When CoMn (Pm-3m) is calculated with DFT (r2SCAN), the cell length a is 2.841 Å, the density ρ is 8.246 g/cm3, the ⟨dNN⟩ is 2.460 Å and the average distance between Mn and its 8 nearest neighbours is 2.460 Å.
When γ-NOTa is calculated with DFT-PBEsol, the ΔEf is -2.0 eV atom⁻¹.
When Br₄Li₂Sr (C2/m, No. 12) is calculated with DFT (r2SCAN), the ΔEf is -2.1 eV atom⁻¹.
When CdO (I4/m) (+1.2% uniaxial strain along [100]) is calculated with DFT (r2SCAN), the total energy per atom referenced to zero strain is 0.364 meV per atom and the uniaxial stress (+ tensile, − compressive) is 0.531 GPa.
We ran SG4 on BiS₂Sc₃Te₄ (R3m, No. 160) and found that its calculated direct gap Eg,dir is 0.978 eV.
When BrCdClO₂Sr₂ (I4mm, No. 107) is calculated with PBEsol+U, the reciprocal of the direction-averaged inverse hole effective mass is 0.608 mₑ.
We ran r2SCAN+D3(BJ) on Nb₂PdS₄Se₂ (C2/m, No. 12) (+1% axial strain in the [010] direction) (remark: without LO-TO splitting) and found that its highest Γ-point phonon frequency is 378 cm^-1.
We ran DFT-PBEsol on hexagonal lanthanum oxide (+3% axial strain in the [112̄0] direction) (remark: without LO-TO splitting) and found that its highest Γ-point phonon frequency is 439 cm^-1. In experiments on unstrained La2O3 (P-3m1), the highest zone-centre phonon is 408 cm⁻¹ (single crystal, Raman spectroscopy).